First-principles data

| Crystal | Symmetry | Case | Theory | Remark | Result | measured |
|---|---|---|---|---|---|---|
| monoclinic LaNb2O6 | C2/m, #12 | (010) surface, 8.1 Å thick | DFT (r2SCAN) | - | surface energy 0.88 J/m² | - |
| V6Cr5Al | Immm | - | DFT (PBEsol) | - | energy of formation -0.10 eV per atom | - |
| hexagonal Pt3Ag | P-6m2, #187 | N(i)^{0} center, 36-atom host supercell | N12 | - | density of states within about 0.4 eV of the Fermi level 1.033 states/eV per atom | - |
| TiRu2Ge | Fm-3m | (110) surface, 10.6 Å film | DFT (r2SCAN) | - | mean distance to the nearest neighbour 2.559 Å; distance between the film's outermost nuclei 8.738 Å; shortest distance between two atoms 2.488 Å | - |
| PdNi | - | (001) film, about 9 Å thick ({311} on the underlying cubic axes) | DFT (r2SCAN) | - | density of states within about 0.2 eV of the Fermi level 0.865 states/eV per atom; spin polarisation near the Fermi level -69.00 %; largest spin moment on one atom 0.974 μB | - |
| Ca2SnSe4 | Pbam | (010) surface, 17.5 Å film | TASK | - | calculated smallest direct gap 1.365 eV | - |
| monoclinic FeNi4Al | C2/m, #12 | - | DFT (LDA) | doubtful: it includes the strain energy of another functional's geometry | energy of formation -0.26 eV per atom | - |
| La2TaN3O | Immm | (100) surface, 7.9 Å film | DFT (PBEsol) | - | electron affinity 2.08 eV | - |
| ordered inverse spinel Zn2TiO4 | - | Ga(Ti) center, on 1 of 4 sublattice sites | hybrid DFT (HSE06) | - | largest spin moment on one atom 0.156 μB | - |
| orthorhombic RbSb | P2_12_12_1, #19 | - | vdW-DF-cx | doubtful: it includes the strain energy of another functional's geometry | energy of formation -0.53 eV per atom | formation enthalpy = -100 kJ/mol (298.15 K, National Bureau of Standards selected value) |
| monoclinic BaV3O8 | P2_1/m, #11 | F(O) center (site 3 of 6), on 1 of 32 sublattice sites | hybrid DFT (HSE06) | - | calculated gap between filled and empty levels 2.449 eV; net spin moment of the cell 5 μB; largest spin moment on one atom 0.772 μB | - |
| CoBr2 | P-3m1 | sheet, 2 layers | rVV10 | - | largest spin moment on one atom 2.494 μB | - |
| trigonal La2Pt2SbP | P3m1, #156 | Vac(Sb)^{0} center, 24-atom host supercell | vdW-DF3-opt1 | - | density of states within about 0.4 eV of the Fermi level 0.484 states/eV per atom | - |
| monoclinic HfZrSi4C6 | Cm, #8 | - | mTASK | - | calculated band gap 0.99 eV | - |
| PdIn | Pm-3m | Sb substituting for Pd, 1 in 16 | DFT (r2SCAN) | - | lattice constant a 3.301 Å; mean distance from the doped site to its 8 nearest neighbours 3.012 Å; change in volume per atom 3.151 % | - |
| trigonal Mg2Zn2S3Te | P3m1, #156 | Vac(Mg)^{0} center (next to 1 S and 3 Te), 32-site supercell, all Δμ = 0 relative to the elemental phases | PBEsol+D3(BJ) | - | defect formation energy 1.94 eV | - |
| monoclinic In4AlGaAs4Sb2 | C2/m, #12 | - | PET-OMAD-S (machine-learned potential) | - | transverse speed of sound in a polycrystal 1.874 km/s; elastic Debye temperature 221.1 K | - |
| tetragonal MoOI4 | I4/m, #87 | - | rev-vdW-DF2 | - | density of states within about 0.4 eV of the Fermi level 0.574 states/eV per atom | - |
| trigonal TlSnGaF6 | P3, #143 | Ag(Sn) center, on 1 of 6 sublattice sites | DFT (PBEsol) | - | calculated widest gap near the Fermi level 2.535 eV; calculated gap between filled and empty levels 0.559 eV | - |
| monoclinic SrP2 | P2_1/c, #14 | (001) surface, 8.9 Å thick | hybrid DFT (HSE06) | doubtful: the cells may differ in a second way, such as a distortion that only some of them made, so their differences needn't come from the stated change | calculated band gap 0.92 eV | bulk SrP2 (P21/c): band gap = 1.3 eV (UV-vis spectroscopy) |
| tetragonal SrScIn | P4/nmm, #129 | (100) surface, 12.3 Å thick | PET-OMAD-S (machine-learned potential) | - | surface energy 0.81 J/m² | - |
| Ga5Al2As5Sb2 | Cm | neutral Sb vacancy (next to 3 Al and 1 Ga), 42-atom cell | DFT (r2SCAN) | doubtful: the moment doesn't fit the electron count, so bands are partly filled on this k-mesh | calculated gap between filled and empty levels 0.000 eV | - |
| tetragonal ordered Nb2W2.5Mo0.5 | P4/mmm, #123 | - | DFT (PBEsol) | - | lowest optical phonon at the zone centre (negative if imaginary) 49.61 cm⁻¹ | - |
| Ti6AuGa5 | Immm | (001) surface, 5.9 Å film | DFT (r2SCAN) | - | surface energy 1.68 J/m² | - |